First-principles data

Formula  Symmetry  Case  Theory  Calculated band gap [eV]  measured
Sc2TiSiO7  #8  -  DFT-LDA  4.1  -
smithsonite (ZnCO3)  #167  -  HSE06@PBE  5.8  -
beta-quartz GeO2  P6222  -  HSE03  4.9  GeO2 (rutile, P42/mnm): band gap = 4.68 eV (10 K, optical absorption)
beta-Ga2O3  C2/m  (100) surface, 11.9 Å film  DFT (PBEsol)  2.3  bulk Ga2O3 (β, C2/m): optical gap = 4.7 eV (single crystal, (100) face, UV transmission)